DFT results

We ran PBEsol on Nb2TaCN2 (P-6m2) (remark: doubtful) and found that its Drude plasma energy (along c) is 1.828 eV. When ZrC2 (P6/mmm) is calculated with r2SCAN (remark: doubtful), the Drude plasma energy (along c) is 6.737 eV. We ran r2SCAN on TiB2 (P6/mmm) (in the ZrB2 lattice) (remark: doubtful) and found that its Drude plasma energy (along c) is 3.355 eV. When HfWCN (P3m1) (on the lattice of NbWCN) is calculated with PBEsol (remark: doubtful), the Drude plasma energy (along c) is 1.301 eV and the resistivity times mean free path, ρλ (along c) is 118.6 10⁻¹⁶ Ω m². We ran BLYP on AuIr (P-6m2) and found that its Drude plasma energy (along c) is 6.078 eV, its resistivity times mean free path, ρλ (mean over directions) is 6.473 10⁻¹⁶ Ω m², its resistivity times mean free path, ρλ (in the basal plane) is 7.010 10⁻¹⁶ Ω m² and its resistivity times mean free path, ρλ (along c) is 5.614 10⁻¹⁶ Ω m². When WNbSi4 (P4/mmm) (in the VWSi4 lattice) is calculated with r2SCAN (remark: doubtful), the Drude plasma energy (along c) is 2.581 eV. When Cu2RhPt (I-4m2) (in the PtAgCu2 lattice) is calculated with PBEsol, the Drude plasma energy (along c) is 3.398 eV, the resistivity times mean free path, ρλ (mean over directions) is 12.10 10⁻¹⁶ Ω m², the resistivity times mean free path, ρλ (in the basal plane) is 11.43 10⁻¹⁶ Ω m² and the resistivity times mean free path, ρλ (along c) is 13.70 10⁻¹⁶ Ω m². When AlNiCuTa (P4mm) is calculated with PBEsol (remark: doubtful), the Drude plasma energy (along c) is 4.895 eV. We ran PBEsol on Y2C (R-3m) ([0001] axis strained uniaxially by +1.5%) (remark: doubtful) and found that its Drude plasma energy (along c) is 1.714 eV. When WC-type NbN is calculated with PBEsol (remark: doubtful), the Drude plasma energy (along c) is 1.404 eV. Experiment gives NbN (Fm-3m) a plasma energy of 8.89 eV (film, Drude-Lorentz fit to a published dielectric function). We ran r2SCAN on Nb2VCN2 (P-6m2) (in the TaNb2CN2 lattice) (remark: doubtful) and found that its Drude plasma energy (along c) is 1.472 eV. When V2CN (P-6m2) is calculated with PBEsol, the Drude plasma energy (along c) is 7.230 eV, the resistivity times mean free path, ρλ (mean over directions) is 7.940 10⁻¹⁶ Ω m², the resistivity times mean free path, ρλ (in the basal plane) is 14.59 10⁻¹⁶ Ω m², the resistivity times mean free path, ρλ (along c) is 4.153 10⁻¹⁶ Ω m², the Poisson's ratio (Hill average) is 0.327 and the longitudinal speed of sound in a polycrystal is 8.859 km/s. We ran PBEsol on VNbC (P3m1) (remark: doubtful) and found that its Drude plasma energy (along c) is 2.760 eV. When Nb2C (P-3m1) is calculated with r2SCAN (remark: doubtful), the Drude plasma energy (along c) is 3.344 eV. When A7 Sb ((0001) plane strained biaxially by -1%) is calculated with PBEsol, the Drude plasma energy (along c) is 1.953 eV, the energy relative to the unstrained cell is 1.961 meV/atom and the mean in-plane stress, positive in tension is -0.990 GPa. When alpha-Ta2C (P-3m1) (at 6 GPa) is calculated with r2SCAN (remark: doubtful), the Drude plasma energy (along c) is 4.150 eV. We ran r2SCAN on Nb2TiCN2 (P-6m2) (remark: doubtful) and found that its Drude plasma energy (along c) is 3.695 eV. When Al3NiRhIr (P4mm) is calculated with PBEsol (remark: doubtful), the Drude plasma energy (along c) is 4.518 eV and the resistivity times mean free path, ρλ (along c) is 10.74 10⁻¹⁶ Ω m². When Al4Ag (I4/mmm) (in the CuAl4 lattice) is calculated with r2SCAN (remark: doubtful), the Drude plasma energy (along c) is 6.995 eV and the resistivity times mean free path, ρλ (along c) is 11.30 10⁻¹⁶ Ω m². We ran PBEsol on MoRu (P-3m1) (remark: doubtful) and found that its Drude plasma energy (along c) is 5.128 eV and its resistivity times mean free path, ρλ (along c) is 10.67 10⁻¹⁶ Ω m². We ran PBEsol on NbTaC (P3m1) (1:1 superlattice) and found that its Drude plasma energy (along c) is 3.170 eV, its resistivity times mean free path, ρλ (mean over directions) is 26.16 10⁻¹⁶ Ω m², its resistivity times mean free path, ρλ (in the basal plane) is 27.00 10⁻¹⁶ Ω m², its resistivity times mean free path, ρλ (along c) is 24.64 10⁻¹⁶ Ω m², its Poisson's ratio (Hill average) is 0.288 and its longitudinal speed of sound in a polycrystal is 6.041 km/s. We ran PBEsol on AlCoRhTi (P4mm) (remark: doubtful) and found that its Drude plasma energy (along c) is 2.168 eV. When CuAl4 (I4/mmm) is calculated with r2SCAN (remark: doubtful), the Drude plasma energy (along c) is 8.178 eV and the resistivity times mean free path, ρλ (along c) is 8.769 10⁻¹⁶ Ω m². We ran r2SCAN on rock-salt ZrC ((001) plane strained biaxially by +1.5%) (remark: doubtful) and found that its Drude plasma energy (along c) is 3.183 eV. When VSe (P63/mmc) is calculated with PBEsol (remark: not the ground state), the Drude plasma energy (along c) is 4.962 eV, the resistivity times mean free path, ρλ (mean over directions) is 12.58 10⁻¹⁶ Ω m², the resistivity times mean free path, ρλ (in the basal plane) is 20.65 10⁻¹⁶ Ω m² and the resistivity times mean free path, ρλ (along c) is 7.060 10⁻¹⁶ Ω m². We ran PBEsol on W2TaCN2 (P-6m2) (in the TaNb2CN2 lattice) (remark: doubtful) and found that its Drude plasma energy (along c) is 4.319 eV and its resistivity times mean free path, ρλ (along c) is 13.43 10⁻¹⁶ Ω m².